AlCuIrTa [F-43m] | DFT (PBEsol) | volume 14.4 Å³ per atom
C54 TiSi2 [Fddd], -2.4% biaxial strain in the (001) plane | MACE-MPA-0 (machine-learned potential) | volume 13.5 Å³ per atom; vs observed: unstrained TiSi2 (Fddd): volume = 14.14 Å³/atom (diffraction)
SrBa2Sb2 [P-3m1] | DFT (PBEsol) | volume 41.1 Å³ per atom
4H-SiC, -0.5% biaxial strain parallel to (11-20) | DFT (PBEsol) | volume 10.3 Å³ per atom; vs observed: unstrained SiC (R3m): volume = 10.33 Å³/atom (diffraction)